Calculated properties

Compound  Symmetry  System  Method  Remark  Result  expt.
Zn3InGaO6  R3m  +3% uniaxial strain along [0001]  PW91  -  hole conductivity effective mass (directional harmonic mean) 0.891 m_0  -
W2MoO9  Cmmm  -  PBE  doubtful  electron effective mass 0.24 m_0  -
FePd6Pt  No. 123  -  RPBE  -  cell volume per atom 15.4 Å3/atom  -
Pd3Ni5Ge2Si2  P3m1  -  PBEsol  -  mass density 9.057 g/cm^3; average nearest-neighbour interatomic distance 2.392 angstrom; cell parameter a 3.976 angstrom; lattice parameter c 10.90 angstrom; average distance from the Pd site to its first coordination shell 2.653 angstrom  -
B2 iron monoaluminide  -  under biaxial strain of +2.4% in the (001) plane  PBE  -  mass density 5.665 g/cm^3; average nearest-neighbour interatomic distance 2.509 angstrom; shortest bond length from Al to its first coordination sphere 2.509 angstrom; longest Al–X distance (X = first-shell neighbor) 2.509 angstrom; strain along the (001) plane normal -2.456 %  unstrained FeAl (Pm-3m): density = 5.56 g/cm³
Ru5TiW4  No. 123  -  WC  -  density of states N(E) averaged over approximately E_F ± 0.2 eV 0.843 states/eV per atom  -
moschelite (mercury(I) iodide)  No. 139  -  r2SCAN+D3(BJ)  -  cell volume per atom 35.8 Å3/atom  volume = 34.92 Å³/atom (150 K, diffraction)
MnFe7B4  Cmm2  -1.2% biaxial strain in the (001) plane  PBEsol  -  net magnetization 0.91 Bohr magnetons per atom  -
KTe2V  No. 160  -  PBEsol  -  mass density 5.067 g/cm^3; average nearest-neighbour interatomic distance 2.925 angstrom; cell parameter a 4.041 angstrom; lattice parameter c 24.00 angstrom; mean Te-site bond distance (CN = 3) 2.759 angstrom  -
AsCa2RbSe  No. 119  -  r²SCAN  -  cell volume per atom 40.6 Å3/atom  -
BrGaS  No. 59  -  LDA  -  formation enthalpy -0.89 eV per atom  -
CoRuSi4  No. 123  -  PET-OMat-S (machine-learned potential)  -  elastic modulus C44 72.77 GPa  -
Cu2MgO4V  No. 187  under biaxial strain of -1% in the (0001) plane  PBE  doubtful  density of states N(E) averaged over approximately E_F ± 0.2 eV 0.195 states/eV per atom; average in-plane stress (σ_xx + σ_yy)/2 (tensile > 0) -2.482 GPa  -
KLaO6Zr2  No. 38  -  r²SCAN  -  electron effective mass 0.67 m_0  -
tetragonal BiOCl  P4/nmm  +1% uniaxial strain along [001]  PBE+D3(BJ)  -  static dielectric constant ε_0 39.9  -
S7SeSn4  No. 160  +0.75% uniaxial strain parallel to [1-100]  PBE  -  calculated band-gap energy 0.95 eV  -
aluminium tantalate  No. 115  -  HSE06@PBE  -  calculated minimum vertical band gap 4.939 eV  -
strontia  No. 225  at the lattice parameters of BaO  PBE  -  elastic modulus C44 49.23 GPa  -
MnAg  Pm-3m  -  RPBE  not the ground state  formation enthalpy 0.22 eV per atom  -
Ga2NP  R3m  -  PBEsol  -  cell parameter a 3.510 angstrom; lattice parameter c 17.48 angstrom; mass density 4.926 g/cm^3; average nearest-neighbour interatomic distance 2.064 angstrom  -
ScSb3Se3Te3  R3m  -  PBE+D3(BJ)  -  cell volume per atom 28.0 Å3/atom  -
Ge2Si2VW  No. 99  -  LAK  doubtful: it includes the strain energy of another functional's geometry  formation enthalpy -0.05 eV per atom  -
digold trioxide  No. 43  +1.6% uniaxial strain parallel to [001]  PBEsol  -  electron effective mass 0.93 m_0  -
AlInN2  No. 156  +1.5% (0001) biaxial strain, out-of-plane dimension fixed  LDA  without LO-TO splitting  highest Γ-point phonon frequency 697 cm^-1  -
NbP2Ta  No. 44  -  LDA  -  formation enthalpy -1.07 eV per atom  -
GeTeO4  Cmmm  at 5 GPa  PBE  -  calculated minimum vertical band gap 1.592 eV  -
BaO6PbS  No. 216  -  MACE-MPA-0 (machine-learned potential)  -  lowest zone-center optical phonon frequency (negative if imaginary) 34.57 cm^-1  -
eta-AuSn4  No. 68  under biaxial strain of +1% in the (001) plane  PBEsol  -  cell volume per atom 25.0 Å3/atom  unstrained AuSn4 (Aea2): volume = 24.84 Å³/atom (diffraction)
S2Se2SnZr  No. 6  +3.6% (100) biaxial strain, out-of-plane dimension fixed  LDA  -  energy relative to the unstrained structure 23.59 meV per atom; average in-plane stress (σ_xx + σ_yy)/2 (tensile > 0) 3.709 GPa  -
CoFe2Ni2  No. 107  -  EAM (force field)  -  cell volume per atom 11.2 Å3/atom  -
HfO6Pb2Zr  No. 225  -  r²SCAN  doubtful: it includes the strain energy of another functional's geometry  formation enthalpy -2.79 eV per atom  -
GaInP2  No. 156  under biaxial strain of +0.8% in the (0001) plane  r2SCAN+D3(BJ)  -  calculated minimum vertical band gap 1.009 eV  unstrained Ga0.5In0.5P (alloy, F-43m): band gap = 1.9 eV (298 K, direct, random alloy (disordered Ga/In))